First-principles data

Crystal  Symmetry  Case  Method  Result  observed
ordered ZnTe0.5S0.5  Cm  (11-3) face  r2SCAN+rVV10  E_surf 0.49 J m⁻²  -
famatinite Cu3SbS4  -  -  r2SCAN0  V/N 19.4 Å^3/atom  volume = 19.55 Å³/atom (diffraction)